According to PBEsol, with HSE06's band energies, AlSb (F-43m) (carriers: holes) has a hole mobility from full matrix elements, along the best axis of 540 cm²/(V s), a weighted hole mobility, the mobility times the density-of-states mass to the power 3/2 of 250 cm²/(V s), a momentum relaxation time of holes of 120 fs, a size of the Seebeck coefficient with 10¹⁸ holes per cm³, by that model of 370 μV/K, an acoustic phonons' share of the holes' resistance, to the nearest 5% of 30 % and a holes' density-of-states mass on HSE06's bands of 0.61 mₑ.
In the lab, Zr9S2 (I41/amd) shows a volume of 20.77 Å³/atom (diffraction). At the PBEsol level, Zr9S2 (P21/c) shows a volume of 19.8 Å³/atom.
In experiments on ZrNiSn (F-43m), the thermal conductivity is 8.8 W/(m K) (300 K). According to Boltzmann equation in PET-MAD, on a structure that the potential relaxed and DFT didn't, the Zr-Ni-Sn compound ZrNiSn (F-43m) (temperature: 300) has a mean lattice thermal conductivity at 300 K by the Boltzmann equation in a learned potential of 14.44 W/(m K), a lattice thermal conductivity in its best direction at 300 K by the Boltzmann equation in a learned potential of 14.44 W/(m K), a lattice thermal conductivity in its worst direction at 300 K by the Boltzmann equation in a learned potential of 14.44 W/(m K), a ratio of the best direction's lattice thermal conductivity to the worst's at 300 K by the Boltzmann equation in a learned potential of 1.00, a mean lattice thermal conductivity with one isotope of each element at 300 K by the Boltzmann equation in a learned potential of 15.40 W/(m K) and a mean width of the phonons, as a share of their frequency, at 300 K by the Boltzmann equation in a learned potential of 0.68 %.
According to r2SCAN, HgVO3 (P-1) has a density of 6.74 g/cm³, an energy above competing phases of -35 meV/atom and a cohesive energy of 4.62 eV/atom.
At the r2SCAN level, BNa<sub>3</sub>Se<sub>3</sub> (P6<sub>3</sub>/m) shows a strongest infrared line of 698 cm⁻¹, a strength of the strongest infrared line of 1038 km/mol per formula unit, a strength per volume of all the infrared lines of 9.58 km/mol per Å³, a share of the strongest infrared line in the strength of all of 60 % and a highest vibration at Γ, without the longitudinal shift of 698 cm⁻¹.
According to r2SCAN+DMFT at 600 K with a fixed double counting, GeMn<sub>2</sub>N<sub>3</sub> (Cmc2<sub>1</sub>) (double counting: fixed, bands: r2scan, kelvin: 600) has a resistivity's change with a tenth of the assumed scattering rate of 3 %, a paramagnet's power factor at 600 K by DMFT of 0.8 μW/(cm K²) and a paramagnet's electronic thermal conductivity at 600 K by DMFT of 3.0 W/(m K).
At the r2SCAN level, L12 Mg3In (Pm-3m) shows a volume of 22.2 Å³/atom.
According to DD-r2SCANH with spin-orbit coupling, Cs2TiSnW2O8(AsO4)2 (P1) has a calculated band gap of 6.57 eV.
In experiments on MgTe (F-43m), the band gap is 3.5 eV (quoted in the Experimental column of Table 1). In experiments on MgTe (wurtzite, P63mc), the density is 3.86 g/cm³ (calculated (X-ray) density). According to HSE06+D3, B3 MgTe has a calculated least direct gap of 3.52 eV, a calculated band gap with spin-orbit coupling of 3.20 eV, a density of 3.93 g/cm³ and an energy above competing phases of 68 meV/atom.
At the r2SCAN+rVV10 level, S<sub>2</sub>SnTeTl<sub>2</sub> (Pnma) shows a formation energy of -0.42 eV/atom.
According to a thermal average over PBEsol's bands (fitted to HSE06's), ordered In<sub>0.5</sub>Al<sub>1.5</sub>O<sub>3</sub> (R3) (carriers: electrons) has an electrons' conductivity mass on HSE06's bands of 0.393 mₑ.
According to r2SCAN, Ag<sub>2</sub>AuLiP<sub>4</sub>Si<sub>2</sub> (C2) has a density of 5.48 g/cm³, an energy above competing phases of 27 meV/atom and a cohesive energy of 3.61 eV/atom.